GFN1-xTB (tight binding) run on NbW₃S₇Te (space group P3m1), nitrogen replacing sulfur (site 4 of 7), 1 out of 21 finished: DOS near EF (about ±0.4 eV) = 0.412 states/eV per atom
MN12-SX run on B6N3P2As (space group P3m1) finished: DOS near EF (about ±0.4 eV) = 0.015 states/eV per atom
HSE06 hybrid DFT run on Y₃PdAuAgIn₃ (space group P3), neutral yttrium-on-indium antisite defect, 27-atom host supercell finished: DOS near EF (about ±0.4 eV) = 0.400 states/eV per atom
OFR2 run on La₄Ag₂O (space group I4/mmm) finished: DOS near EF (about ±0.4 eV) = 0.906 states/eV per atom
HSE06 hybrid DFT run on HfOsP (space group P31m) finished: DOS near EF (about ±0.4 eV) = 0.338 states/eV per atom
DFT-LDA run on RbMnAs (space group P4/nmm) (remark: doubtful: this method may have relaxed the cell to another structure than the given one) finished: DOS near EF (about ±0.4 eV) = 0.403 states/eV per atom, maximum local spin moment = 3.664 μ_B; vs expt.: ordered moment = 4.05 μB (for Mn, at 10.6 K, by neutron diffraction)
optPBE-vdW run on AlB2-type MoB₂, yttrium replacing molybdenum, 1 out of 8 finished: DOS near EF (about ±0.4 eV) = 0.466 states/eV per atom
r2SCAN meta-GGA run on La2PdCu3Al4 (space group C222), Fe substituting for Cu (4-fold site), 1 in 9 finished: DOS near EF (about ±0.4 eV) = 0.633 states/eV per atom, spin polarization near the Fermi level = -3.98 %, cell spin magnetic moment = 1.313 μ_B, maximum local spin moment = 2.308 μ_B
DFT (PBEsol) run on Ca₂Ru₃O₈ (space group C2/m), neutral calcium vacancy, 26-atom host supercell finished: DOS near EF (about ±0.4 eV) = 0.596 states/eV per atom, spin polarization near the Fermi level = -10.94 %, cell spin magnetic moment = 1.887 μ_B, maximum local spin moment = 0.586 μ_B
OFR2 run on Ca₂PtAl₃ (space group R3̄m) finished: DOS near EF (about ±0.4 eV) = 0.448 states/eV per atom
vdW-DF-C09 run on TiMoCo₆ (space group Pmm2), neutral cobalt vacancy (site 3 of 4), 32-atom host supercell finished: DOS near EF (about ±0.4 eV) = 1.322 states/eV per atom, spin polarization near the Fermi level = -8.06 %, cell spin magnetic moment = 6.612 μ_B, maximum local spin moment = 0.600 μ_B
HSE06 hybrid DFT run on Au₅Ag₄ (space group I4/mmm), neutral silver interstitial, 27-atom host supercell finished: DOS near EF (about ±0.4 eV) = 0.258 states/eV per atom
DFT (PBEsol) run on Si₇C₃ (space group I4̄m2), neutral carbon vacancy (site 2 of 2), 50-atom host supercell finished: DOS near EF (about ±0.4 eV) = 0.255 states/eV per atom
HSE06 hybrid DFT run on Rh5Sn7 (space group I4mm), neutral Sn-on-Rh antisite (10-fold site), 36-atom cell finished: DOS near EF (about ±0.4 eV) = 0.275 states/eV per atom
DFT (PBEsol) run on Y3AgGa12 (space group P4/mmm), neutral Ag-on-Y antisite (site 2 of 2), 32-atom cell finished: DOS near EF (about ±0.4 eV) = 0.367 states/eV per atom
r2SCAN+rVV10+SOC run on Co₂HfSi₂ (space group I4/mmm), lanthanum replacing hafnium, 1 out of 5 finished: DOS near EF (about ±0.4 eV) = 0.504 states/eV per atom
DFT (PBEsol) run on Pd3Cu5 (space group Cmmm), neutral Pd vacancy (next to 8 Cu and 4 Pd), 32-atom cell finished: DOS near EF (about ±0.4 eV) = 0.520 states/eV per atom
HSE06 hybrid DFT run on cubic ZrC, molybdenum replacing zirconium, 1 out of 16 finished: DOS near EF (about ±0.4 eV) = 0.164 states/eV per atom
r2SCAN+SOC run on Ti₂Ge (space group I4/mcm) finished: DOS near EF (about ±0.4 eV) = 0.570 states/eV per atom
DFT (PBEsol) run on La4Pt2Pd2AsP3 (space group Imm2) finished: DOS near EF (about ±0.4 eV) = 0.399 states/eV per atom, ΔE_mix vs. P6̄m2 La₂PtPdP₂ and P6̄m2 La₂PtPdAs₂ = 5.116 meV/atom
r2SCAN meta-GGA run on LaScNi₄ (space group F4̄3m) finished: DOS near EF (about ±0.4 eV) = 0.659 states/eV per atom
HSE06 hybrid DFT run on La₈As₃PSe₄ (space group R3̄m), yttrium replacing lanthanum (next to 2 As, 1 P and 3 Se), 1 out of 16 finished: DOS near EF (about ±0.4 eV) = 0.336 states/eV per atom
r2SCAN meta-GGA run on La₂CuSi (space group R3m), neutral silicon vacancy, 32-atom host supercell finished: DOS near EF (about ±0.4 eV) = 0.822 states/eV per atom
DFT (PBEsol) run on La₂Ga₂Sn (space group P4/mbm), neutral gallium vacancy, 30-atom host supercell finished: DOS near EF (about ±0.4 eV) = 0.666 states/eV per atom